DFT results

We ran LDA on trigonal ZrMoN<sub>2</sub> (space group P-3m1) (+2% biaxial strain in the (11-20) plane) and found that its volume per atom is 11 Å³/atom. We ran GGA-PBEsol on tetragonal ordered Hf<sub>0.5</sub>Zr<sub>0.5</sub>O<sub>2</sub> (space group P-4m2) (+0.75% biaxial strain in the (001) plane) and found that its E<sub>strained</sub> − E<sub>unstrained</sub> is 2.059 meV per atom and its average in-plane stress (σ<sub>xx</sub> + σ<sub>yy</sub>)/2 (tensile > 0) is 4.306 GPa. We ran GGA-PBE on face-centered cubic cesium and found that its bulk elastic modulus is 6 GPa. In the lab, Cs (Im-3m) shows a bulk modulus of 2 GPa (298 K, isothermal). We ran GGA-PBEsol on sillimanite (Al2SiO5) (space group Pnma) (-1% uniaxial strain along [001]) and found that its volume per atom is 10 Å³/atom. When unstrained Al2SiO5 (Pnma) is measured, the volume is 10.38 Å³/atom (298 K, diffraction). When orthorhombic ordered Mg<sub>0.5</sub>Zn<sub>0.5</sub>O (space group Pmc2<sub>1</sub>) (+1% uniaxial strain along [100]) is calculated with PBE0@PBE, the theoretical direct gap E<sub>g</sub>,dir is 4.587 eV. In the lab, Mg0.5Zn0.5O (alloy, P63mc) shows a band gap of 4.5 eV (film). When orthorhombic Ga<sub>2</sub>AlAs<sub>2</sub>Sb (space group Imm2) (+0.75% uniaxial strain along [100]) is calculated with r²SCAN, the E<sub>strained</sub> − E<sub>unstrained</sub> is 0.425 meV per atom and the uniaxial normal stress (compression negative) is 0.793 GPa. We ran GGA-PBE on triclinic AgInSTe (space group P1) and found that its a-axis length is 7.536 Å, its b lattice parameter is 7.544 Å, its cell parameter along the c axis is 8.842 Å, its D<sub>calc</sub> is 5.318 g/cm³ and its mean nearest-neighbour (NN) spacing is 2.605 Å. When tetragonal ordered Mg<sub>0.5</sub>Zn<sub>0.5</sub>Cu<sub>3</sub> (space group P4/mmm) is calculated with r2SCAN+D4, the near-Fermi-level density of states (DOS, window half-width ≈ 0.2 eV) is 0.282 states/eV per atom.